Formula & Symmetry & Case & Method & Remark & Result & measured \\
\hline
Hf3TiN4Br4 & Pm & - & MGGAC & - & effective mass of electrons 1.18 m_e & - \\
Ca$_{2}$Cu$_{3}$ & Immm, #71 & - & GGA-PBEsol & - & v$_{L}$ (polycrystal) 4.415 km s⁻¹; transverse acoustic velocity v$_{T}$ in polycrystalline form 2.303 km s⁻¹; Debye temperature from elastic constants 286.3 K & - \\
Sc$_{2}$Co$_{3}$Ir & R-3m, #166 & - & HSE & - & calculated band gap E$_{g}$ 0.00 eV & - \\
Pd$_{3}$Al & I4/mcm, #140 & - & HSE & - & calculated band gap E$_{g}$ 0.00 eV & - \\
CSe & Pnma, #62 & 1.5 GPa & DD-r2SCANH & - & calculated band gap E$_{g}$ 3.26 eV & - \\
K4H2ClBr & P2/m & at 6 GPa & GGA-PBEsol & - & softest optical mode frequency at q = 0 (negative if unstable) 46.65 cm-1 & - \\
NbS & Cmcm & - & optB86b-vdW & - & density of states within about 0.4 eV of the Fermi energy 0.636 states/eV per atom & - \\
Zr$_{2}$Co$_{2}$Cu & Immm, #71 & - & GGA-PBEsol & - & incompressibility 165 GPa & - \\
PbHg$_{2}$MgTe$_{4}$ & I-4, #82 & - & r²SCAN & - & V/N 38.0 A^3/atom & - \\
L12 Ni$_{3}$Ge & - & - & mBEEF & - & density of states within about 0.4 eV of the Fermi energy 0.627 states/eV per atom & - \\
Si$_{3}$C & C2/m, #12 & under biaxial strain of -0.75% in the (001) plane & PET-OMat-S (machine-learned potential) & without LO-TO splitting & top zone-centre optical mode 685 cm-1 & - \\
ZrPdIn & P63/mmc & - & r²SCAN & without LO-TO splitting & top zone-centre optical mode 237 cm-1 & - \\
Lu$_{2}$CrO$_{6}$ & I-42m, #121 & using the Lu$_{2}$MoO$_{6}$ cell parameters & B1WC & - & calculated direct band gap 3.882 eV & - \\
SrGaB$_{2}$S$_{3}$O$_{3}$ & P1, #1 & - & HSE & doubtful: the cell and its end members may not have kept one structure & ΔE$_{mix}$ vs. R-3 SrGaB$_{2}$O$_{6}$ and R-3 SrGaB$_{2}$S$_{6}$ -77.78 meV atom⁻¹ & - \\
VNi5 & C2/m & +0.5% uniaxial strain along [001] & GGA-PBEsol & - & V/N 10.6 A^3/atom & - \\
MgHg$_{2}$STe$_{2}$ & P3m1, #156 & - & GGA-PBEsol & - & softest optical mode frequency at q = 0 (negative if unstable) 18.81 cm-1; Tr(κ$_{L}$)/3 at 300 K 1.243 W/mK; phonon thermal conductivity κ$_{ph}$ in the plane normal to c at 300 K 1.527 W/mK; directionally averaged lattice thermal conductivity at 300 K without isotope scattering 1.250 W/mK & - \\
tungsten (W) & - & [111] axis strained uniaxially by -0.5% & r2SCAN+rVV10 & - & V/N 15.6 A^3/atom & unstrained W (Im-3m): volume = 15.85 Å³/atom (298 K, diffraction) \\
Pt$_{2}$CuZn & Fm-3m, #225 & - & GGA-PBEsol & - & EPC constant λ 0.081; electronic MFP λ$_{e}$ (T = 300 K) 62.77 nm & - \\
BaCu2HfS4 & I222 & - & r²SCAN & - & V/N 24.1 A^3/atom & - \\
YPd$_{4}$Ag & F-43m, #216 & - & r²SCAN & - & density of states within about 0.2 eV of the Fermi energy 0.759 states/eV per atom; intraband plasma frequency ω$_{p}$ (isotropic average) 4.480 eV; ρ × λ (directional average) 11.78 10⁻¹⁶ Ω m² & - \\
Rb3AuBr2 & Immm & - & HSE & - & calculated band gap E$_{g}$ 3.85 eV & - \\
NbV$_{3}$C$_{4}$ & Pmm2, #25 & - & HSE & - & V/N 11.8 A^3/atom & - \\
Rb$_{2}$AuH & R-3m, #166 & using the Cs$_{2}$AuH cell parameters & LDA & - & calculated direct band gap 2.023 eV & - \\
In$_{2}$SnBi$_{2}$ & C2/m, #12 & - & PET-MAD-S 1.6 (machine-learned potential) & doubtful: it relaxed to a cell whose proportions differ from the given one's by over 8% & E$_{form}$ 0.11 eV atom⁻¹ & - \\
Tl$_{3}$VSeS$_{3}$ & R3m, #160 & - & r2SCAN+SOC & - & E$_{form}$ -0.68 eV atom⁻¹ & - \\
ordered In$_{0.6}$Al$_{0.4}$P$_{0.8}$Sb$_{0.2}$ & R3m, #160 & under biaxial strain of +1.5% in the (0001) plane & PET-OMAD-S (machine-learned potential) & without LO-TO splitting & top zone-centre optical mode 427 cm-1 & - \\
RbRhS2 & P-3m1 & - & GGA-PBEsol & - & calculated band gap E$_{g}$ 1.03 eV & - \\
LiAgCl2 & I-42d & - & GGA-PBEsol & - & E$_{form}$ -1.14 eV atom⁻¹ & - \\
gallium phosphate (GaPO$_{4}$) & I-4, #82 & - & PBEsol+D3 & doubtful: it relaxed to a cell whose proportions differ from the given one's by over 8% & calculated direct band gap 5.045 eV & GaPO4 (P3121): band gap = 7.1 eV \\
ordered Cs$_{1.5}$Rb$_{0.5}$LiP & Pm, #6 & - & r²SCAN & - & d$_{min}$(Cs–first shell) 3.637 Å; distance from cesium to the furthest atom in its first coordination sphere 4.547 Å & - \\
B$_{2}$SbAs & P-4m2, #115 & - & RPA@r2SCAN & - & ΔE$_{mix}$ vs. F-43m BAs and F-43m BSb 51.59 meV atom⁻¹ & - \\
Hf$_{2}$SnTe$_{3}$H$_{6}$ & Cm, #8 & - & PET-OMAD-S (machine-learned potential) & without LO-TO splitting & top zone-centre optical mode 1214 cm-1 & - \\